Simulation summary

Q: What does HSE06 give for α-Li2O?
A: The theoretical band gap is 6.66 eV.
In experiments on it, the optical gap is 6.6 eV (optical absorption).

Task: estimate the HSE06 result for MgZn2BeO4 (I-42m).
Answer: theoretical band gap 3.99 eV

Q: What does HSE06+D3 give for HgZnTeSe (R3m)?
A: The theoretical band gap is 0.67 eV.

Q: What does HSE06 give for Cu6Zn3As4S12 (P1)?
A: The theoretical band gap is 1.75 eV.

Q: What does r2SCAN give for CaTi3N4 (R-3m)?
A: The theoretical band gap is 0.00 eV.

Task: estimate the r2SCAN result for MgHg2 (I4/mmm).
Answer: theoretical band gap 0.00 eV
In the lab, it shows a band gap of 0 eV (tI6 (MoSi2), a metal, no gap).

Q: What does HSE06 give for CuAu2AsO4 (P1)?
A: The theoretical band gap is 1.52 eV.

Q: What does HSE06 give for CdBeSe2 (I-42d)?
A: The theoretical band gap is 2.78 eV.

Task: estimate the r2SCAN result for Mn2Pt5Zn (Pbam).
Answer: theoretical band gap 0.00 eV

Q: What does HSE06 give for α-BiB3O6 (C2)?
A: The theoretical band gap is 5.29 eV.
Experimentally, BiB3O6 (C2) has a band gap of 4.55 eV (single crystal).

Task: estimate the rev-vdW-DF2 result for NbTe5 (Cmcm).
Answer: theoretical band gap 0.00 eV

Q: What does HSEsol give for MgIn2SnAs4 (I-42m)?
A: The theoretical band gap is 0.89 eV.

Q: What does HSE06 with spin-orbit coupling give for skippenite (Bi2TeSe2)?
A: The theoretical band gap is 0.19 eV.
As measured, Bi2TeSe2 (alloy, R-3m) has a band gap of 0.25 eV (ARPES at 10-80 K).

Task: estimate the HSE06 result for Ag3SbTe3 (R-3).
Answer: theoretical band gap 0.92 eV

Task: estimate the HSE06 result for BaAg2SnS4 (I222).
Answer: theoretical band gap 1.39 eV
Experiment gives it a band gap of 1.77 eV (powder, UV-Vis-NIR diffuse reflectance).

Q: What does HSE06 give for Cu2SnSe2S (Cc)?
A: The theoretical band gap is 0.36 eV.

Task: estimate the HSE06+D3 result for Sr2NCl (R-3m).
Answer: theoretical band gap 2.85 eV

Q: What does r2SCAN give for Hf3SnO8 (P-1)?
A: The theoretical band gap is 4.46 eV.

Task: estimate the DD-RSH-CAM with spin-orbit coupling result for Pb2MoO5 (C2/m).
Answer: theoretical band gap 4.58 eV
As measured, Pb2MoO5 (C2/m) has a band gap of 4.25 eV (single crystal, optical absorption edge).

Task: estimate the HSE06 result for MgBeSn2P4 (I-4).
Answer: theoretical band gap 1.90 eV

Task: estimate the HSE06 result for defect chalcopyrite CdGa2Se4.
Answer: theoretical band gap 2.44 eV
Experimentally, it has a band gap of 2.43 eV (defect chalcopyrite, 298 K).

Q: What does HSEsol give for TlMn2S4 (P2/m)?
A: The theoretical band gap is 0.00 eV.

Q: What does r²SCANh give for MgSiAsP (I2_12_12_1)?
A: The theoretical band gap is 2.01 eV.

Task: estimate the HSE06 result for AgCuCdSiS4 (I-4).
Answer: theoretical band gap 2.13 eV

Q: What does HSE06 give for MgMoN2 (P63/mmc)?
A: The theoretical band gap is 1.22 eV.

Task: estimate the HSE06 result for MgAl2SnAs4 (I-42m).
Answer: theoretical band gap 1.90 eV

Q: What does HSE06 give for CaMg(AsO4)F (C2/c)?
A: The theoretical band gap is 6.33 eV.

Q: What does r2SCAN give for RbCu5Se3 (Pmma)?
A: The theoretical band gap is 0.26 eV.

Q: What does HSEsol give for CuAu-ordered In0.5Ga0.5Sb?
A: The theoretical band gap is 0.43 eV.
Experiment gives In0.5Ga0.5Sb (alloy, F-43m) a band gap of 0.43 eV.

Task: estimate the HSE06 result for Ba2HfTiO6 (P4mm).
Answer: theoretical band gap 4.10 eV
Experimentally, BaHf0.5Ti0.5O3 (alloy, amorphous) has an optical gap of 4.6 eV (film, direct allowed transition fit, spectroscopic ellipsometry).

Q: What does DD-r²SCANH with spin-orbit coupling give for Ruddlesden-Popper Ba2SnO4 (I4/mmm)?
A: The theoretical band gap is 5.54 eV.

Q: What does r2SCAN give for HfCr2 (Fd-3m)?
A: The theoretical band gap is 0.00 eV.